First-principles data

Q: What does HSE06+BSE give for I2O2Pb2Zn [C2/m]?
A: The refractive index at 589 nm including excitonic effects is 2.829.

Q: What does GLLB-SC give for cotunnite-type CaH2 [Pnma]?
A: The computed min. direct gap is 6.648 eV.

Q: What does MS2 give for S2Sc2Se [Immm]?
A: The computed electronic band gap is 1.6 eV.

Q: What does rVV10 give for PtSe2 [R-3m] (external pressure of 2 GPa)?
A: The volume is 22 Å3/atom.
Experimentally, PtSe2 (P-3m1) at ambient pressure has a volume of 20.18 Å³/atom (diffraction).

Task: estimate the DFT (PBEsol) result for AlCoIrTi [Pmmm] (remark: without LO-TO splitting).
Answer: highest-frequency Γ mode without LO–TO splitting 378 cm⁻¹

Task: estimate the HSE06 hybrid DFT result for InN5Sc4 [Immm].
Answer: computed min. direct gap 1.882 eV

Task: estimate the DFT-LDA result for SrGe2I6 [C2/m].
Answer: computed min. direct gap 2.326 eV

Q: What does MS0 give for Ag2In2S3Se [Pm]?
A: The E_form is -0.4 eV/atom.

Q: What does DFT (PBEsol) give for ZrIr2Zn [P4/mmm] (+1.5% biaxial strain in the (110) plane, other dimensions held) (remark: without LO-TO splitting)?
A: The highest-frequency Γ mode without LO–TO splitting is 215 cm⁻¹.

Task: estimate the DFT (PBEsol) result for CdMg2Se5Zn2 [R3m] (remark: without LO-TO splitting).
Answer: highest-frequency Γ mode without LO–TO splitting 322 cm⁻¹

Task: estimate the DFT (PBEsol) result for GaHfTa [P4/nmm].
Answer: highest Γ-point phonon frequency of the simulation cell 229.9 cm⁻¹

Task: estimate the r2SCAN+D4+SOC result for GaAlAs2 [Pmn21] (remark: doubtful: it includes the strain energy of another functional's geometry).
Answer: E_form -0.5 eV/atom

Q: What does optB86b-vdW give for L12 GeMn3 [Pm-3m] (under biaxial strain of +1% in the (001) plane)?
A: The computed electronic band gap is 0.0 eV.
Experiment gives unstrained GeMn3 (phase not stated) a band gap of 0 eV (a metal, no gap).

Q: What does PET-OMat-S+D3(BJ) (machine-learned potential) give for spinel Hf3N4?
A: The volume is 13 Å3/atom.
Experimentally, Hf3N4 (I-43d) has a volume of 10.75 Å³/atom (diffraction).

Task: estimate the r2SCAN meta-GGA result for AsCuPtS2 [Cmc2_1].
Answer: volumetric mass density 7.546 g cm⁻³, mean nearest-neighbour (NN) spacing 2.290 angstrom, cell parameter a 3.767 angstrom, unit-cell parameter b 15.83 angstrom, c-axis lattice parameter 5.872 angstrom and mean nearest-neighbour (NN) distance of arsenic for a coordination number of 4 2.412 angstrom
Experiment gives AsCuPtS2 (Cmc21) a = 3.756, b = 15.876, c = 5.852 Å (diffraction, on the paper's own axes). Experiment gives AsCuPtS2 (daomanite, Ama2) a density of 7.57 g/cm³.

Q: What does DFT (PBEsol) give for Ba3HfO9Sn2 [P-3m1]?
A: The G_VRH is 99.01 GPa, the Hill Young's modulus EH is 246.2 GPa, the elastic stiffness coefficient c11 is 290.4 GPa, the elastic stiffness coefficient c12 is 92.64 GPa, the elastic stiffness coefficient c13 is 96.58 GPa and the elastic stiffness coefficient c33 is 284.5 GPa.

Q: What does PET-MAD-S 1.6+D3(BJ) (machine-learned potential) give for AsGeSe [Pnna] (under biaxial strain of -1.5% in the (001) plane)?
A: The lowest zone-center optical phonon frequency (negative if imaginary) is 22.33 cm⁻¹.

Q: What does BLYP give for C2MgO6Pb [R-3] (remark: without LO-TO splitting)?
A: The highest-frequency Γ mode without LO–TO splitting is 1346 cm⁻¹.

Task: estimate the r2SCAN+rVV10 result for MgPbS4SnZn [P2/m] (uniaxial strain ∥ [010]: -1.2%).
Answer: E(ε) − E(0) 0.687 meV/atom and uniaxial stress (tension positive) -0.877 GPa

Q: What does DFT (PBEsol) give for Cd2HgS2Te [Imm2]?
A: The lowest zone-center optical phonon frequency (negative if imaginary) is 21.92 cm⁻¹, the Tr(κL)/3 at 300 K is 1.385 W/m-K and the Tr(κL)/3 at 300 K with zero isotopic mass variance is 1.398 W/m-K.

Q: What does r2SCAN meta-GGA give for ZrTiPt2Si2 [P-4m2]?
A: The direction-averaged hole mass mh (harmonic mean) is 0.570 m₀.

Q: What does AM05 give for LaNbO6Sr2 [Fm-3m]?
A: The ΔE (vs. R-3 phase) is 128.2 meV/atom.

Task: estimate the DFT-LDA result for O4Sc2Sr [Fd-3m] (remark: doubtful: it includes the strain energy of another functional's geometry).
Answer: E_form -3.7 eV/atom

Q: What does vdW-DF-cx give for Cl6Cs2Zr [P-3m1] (uniaxial strain ∥ [1-100]: +0.5%)?
A: The E(ε) − E(0) is 0.013 meV/atom and the uniaxial stress (tension positive) is 0.140 GPa.

Q: What does PET-MAD-S 1.6 (machine-learned potential) give for Rb2Pt3Te4 [Fmmm] (remark: without LO-TO splitting)?
A: The highest-frequency Γ mode without LO–TO splitting is 189 cm⁻¹.

Q: What does r2SCAN meta-GGA give for Hg4Se2Te3Zn [I-4m2] (lattice fixed to that of CdHg4Se2Te3)?
A: The computed electronic band gap is 0.0 eV.

Task: estimate the vdW-DF2 result for O6RuSrTe [P312] (external pressure of 5 GPa).
Answer: largest local spin magnetic moment μ_spin 1.475 μB

Task: estimate the HISS+SOC result for AlIn3Sb4 [P3m1].
Answer: computed electronic band gap 0.9 eV

Task: estimate the r2SCAN meta-GGA result for Au2Bi2O2SSe [P4mm].
Answer: direction-averaged hole mass mh (harmonic mean) 0.351 m₀

Q: What does LAK give for Ag2InZn [R3m]?
A: The N(E) within ~0.2 eV of EF is 0.306 states/eV per atom and the avg. Fermi velocity vF is 11.23 10⁵ m/s.

Q: What does r2SCAN+D3(BJ) give for CdHgMgTe4Zn [Pm]?
A: The me* is 0.11 m₀.

Q: What does MACE-MPA-0+D3(BJ) (machine-learned potential) give for GeS2Se6Sn3 [P3m1]?
A: The lowest zone-center optical phonon frequency (negative if imaginary) is 15.16 cm⁻¹.